* Y2ScAlO6 (P-6m2, #187): GGA-PBEsol ΔH_f -3.50 eV/atom
* TaNbN2 (P-6): GGA-PBE electronic DOS in a window of about ±0.4 eV centered on the Fermi energy 0.134 states/eV per atom, isotropic shear modulus μ (Hill approximation) 175.2 GPa, Hill Young's modulus E_H 438.4 GPa, elastic modulus C11 505.8 GPa, elastic modulus C12 206.0 GPa, elastic modulus C13 148.5 GPa
* tin dioxide (SnO2) (P3_221, #154): GGA-PBE V/N 18.3 Å³ per atom; vs experiment: SnO2 (P42/mnm): volume 11.91 Å³/atom (diffraction)
* AlBN2 (P-4m2, #115), (100) in-plane biaxial strain of +2%: PBEsol+D3 V/N 8.3 Å³ per atom
* La3MnAl2O9 (P4/mmm, #123): GGA-PBE net spin moment 0.25 μB per atom
* silicon carbide (SiC) (P-6m2, #187): r²SCAN (remark: doubtful: it includes the strain energy of another functional's geometry) ΔH_f 1.12 eV/atom; vs experiment: SiC (phase not stated): formation enthalpy -65.3 kJ/mol (298 K, marked uncertain)
* Sn3GeS8 (P2/m, #10): PBE+D3(BJ) ΔH_f -0.47 eV/atom
* scandium tantalate (ScTaO4) (I4_1md, #109): r²SCAN theoretical VBM–CBM gap 3.69 eV